First-principles data

* Ba$_2$FePbO$_6$ [#225], at p = 3 GPa: PET-OMat-S (machine-learned potential) (remark: not the ground state) volume per atom 14.3 Å3/atom
* MgScNO [Pbcm]: DFT (r2SCAN) volume per atom 12.3 Å3/atom
* Ge$_6$Si$_5$C$_3$ [#8], uniaxially strained by -1% along [001]: DFT (r2SCAN) volume per atom 16.6 Å3/atom
* CoNi6Cu5 [Immm]: DFT-PBEsol volume per atom 10.7 Å3/atom
* In3GaAs4 [I4/mmm], at 2 GPa: PET-OMat-S (machine-learned potential) volume per atom 22.1 Å3/atom
* HfCrIr$_6$ [#123]: r2SCAN-L volume per atom 14.8 Å3/atom
* SrHgAs [#187]: TM volume per atom 26.7 Å3/atom
* BaBiO$_3$ (barium bismuthate) [#221]: MACE-MPA-0 (machine-learned potential) volume per atom 17.3 Å3/atom; vs experimental value: BaBiO3 (C2/m): volume = 16.42 Å³/atom (diffraction)
* GeSi$_5$ [#164]: PET-OMAD-S (machine-learned potential) volume per atom 20.4 Å3/atom
* TaInP2O8 [C2/m, monoclinic]: hybrid DFT (HSE06) volume per atom 16.5 Å3/atom
* Rh$_4$CuAl$_3$ [#166], uniaxially strained by +1% along [1-100]: DFT (r2SCAN) volume per atom 13.1 Å3/atom
* RaSb$_2$O$_6$ [#162]: hybrid DFT (HSE06) volume per atom 16.4 Å3/atom